Calculated properties

lanthanum yttrium oxide [No. 167] was studied in HSE06, where its calculated band gap equals 5.8 eV. Within rSCAN, HfSnNO [No. 160] (remark: doubtful: it includes the strain energy of another functional's geometry) is found to have a formation energy from the elements of -1.7 eV atom⁻¹. Within MACE-MPA-0 (machine-learned potential), YSc6InN8 [Pmm2] is found to have a K0 of 179 GPa. MgPbGe2N4 [No. 8] (external pressure of 10 GPa) was studied in PBE, where its unit-cell parameter a equals 8.863 Å, its b lattice parameter equals 5.525 Å, its cell length c equals 5.136 Å, its mass per unit volume equals 6.866 g/cc, its mean distance to the closest neighbouring atom equals 1.907 Å and its shortest bond length from Pb to its first coordination sphere equals 2.252 Å. Within r2SCAN+D3(BJ), Mo2SSe3 [No. 156] is found to have a directionally averaged hole effective mass (harmonic mean) of 0.874 m_0. Within MACE-MPA-0 (machine-learned potential), Al2ZnO4 [No. 160] is found to have a volume of 10 Å^3/atom. When Al2ZnO4 (Fd-3m) is measured, the volume is 9.44 Å³/atom (diffraction). Within PBEsol+U, BaSnTi2O6 [No. 123] (remark: doubtful) is found to have an average electron effective mass of 0.65 m_0. Within PBE, MgZnO2 [P3m1] (+1.6% biaxial strain in the (0001) plane) is found to have a lowest optical phonon frequency at Γ (imaginary shown as negative) of 136.9 1/cm and a ⟨ε∞⟩ of 3.811.